Calculated properties

We ran AM05 on Al3AsP2 [P3m1] and found that its theoretical widest gap near the Fermi level is 1.296 eV and its theoretical gap between filled and empty levels is 1.296 eV.

When a Vac_Cd[0] center (site 1 of 3) in Cd3HgS3Se [P3m1] (calculated in a cell of 32 atoms) is calculated with r2SCAN (remark: doubtful: the moment doesn't fit the electron count, so bands are partly filled on this k-mesh), the theoretical widest gap near the Fermi level is 0.813 eV and the theoretical gap between filled and empty levels is 0.000 eV.

When a neutral Si-on-Ge antisite in Sn2GeSiO8 [P2/m] (48-atom cell) is calculated with HSEsol, the theoretical widest gap near the Fermi level is 3.281 eV and the theoretical gap between filled and empty levels is 3.281 eV.

Measurements on undoped CaMoO4 (tetragonal scheelite, I41/a) find a band gap of 3.79 eV (powder, UV-vis diffuse reflectance). We ran r2SCAN on a Ta_Mo center in CaMoO4 [I41/a] (doped with 25% tantalum) and found that its theoretical widest gap near the Fermi level is 3.447 eV and its theoretical gap between filled and empty levels is 0.000 eV.

We ran r2SCAN on a Vac_O[0] center (next to 2 Mg and 2 Zr) in Mg2ZrO4 [Imma] (calculated in a cell of 28 atoms) and found that its theoretical widest gap near the Fermi level is 2.358 eV and its theoretical gap between filled and empty levels is 1.423 eV.

In the lab, undoped CdCr2S4 (Fd-3m) shows an optical gap of 1.57 eV (optical absorption edge at room temperature). We ran PBE on an Al_Cd center in CdCr2S4 [I41/amd] (1 in every 4 substituted) (remark: doubtful: the moment doesn't fit the electron count, so bands are partly filled on this k-mesh) and found that its theoretical widest gap near the Fermi level is 0.307 eV and its theoretical gap between filled and empty levels is 0.000 eV.

Experimentally, undoped NaF (NaCl structure, Fm-3m) has a band gap of 12.0 eV (approximate value). We ran RPBE+U on a Zn_Na center in rock-salt NaF [Fm-3m] (1 in every 16 substituted) and found that its theoretical widest gap near the Fermi level is 4.645 eV and its theoretical gap between filled and empty levels is 0.271 eV.

When GaAl6SiAs8 [Pmm2] (long dopant–dopant distance) is calculated with r2SCAN+rVV10, the theoretical widest gap near the Fermi level is 1.425 eV and the theoretical gap between filled and empty levels is 0.000 eV.

We ran PBEsol0 on K2Pb2PSb [P3m1] and found that its theoretical widest gap near the Fermi level is 1.208 eV and its theoretical gap between filled and empty levels is 1.208 eV.

In experiments on undoped SiO2 (P42/mnm), the optical gap is 8.75 eV (single crystal, 290 K, optical absorption threshold). When a F_O center in rutile-type SiO2 (1 in every 16 substituted) is calculated with PBE, the theoretical widest gap near the Fermi level is 4.177 eV and the theoretical gap between filled and empty levels is 0.000 eV.

We ran HSE06 on a neutral Se-on-Mo antisite (next to 6 Se) in MoSeTe [P-6m2] (24-atom cell) and found that its theoretical widest gap near the Fermi level is 0.487 eV, its theoretical gap between filled and empty levels is 0.247 eV and its largest spin moment on one atom is 0.017 μB.

When a Se_P center (next to 4 Al) in Al2BP3 [P3m1] (doped with 16.7% selenium) is calculated with r2SCAN, the theoretical widest gap near the Fermi level is 0.561 eV and the theoretical gap between filled and empty levels is 0.000 eV.

We ran HSE06@PBE on orthorhombic Cd2SnO4 and found that its theoretical widest gap near the Fermi level is 1.984 eV and its theoretical gap between filled and empty levels is 1.984 eV.

We ran HSE06 on InAl3O6 [Cm] and found that its theoretical widest gap near the Fermi level is 5.064 eV and its theoretical gap between filled and empty levels is 5.064 eV.

We ran LDA on a Si_Ge[0] center (site 2 of 4) in GeSi2 [P3m1] (calculated in a cell of 48 atoms) and found that its theoretical widest gap near the Fermi level is 0.399 eV and its theoretical gap between filled and empty levels is 0.399 eV.

In the lab, LaAlO3 (R-3c) shows a band gap of 5.6 eV (single crystal, optical measurement). We ran LDA on LaAlO3 [Imma] and found that its theoretical widest gap near the Fermi level is 3.638 eV and its theoretical gap between filled and empty levels is 3.638 eV.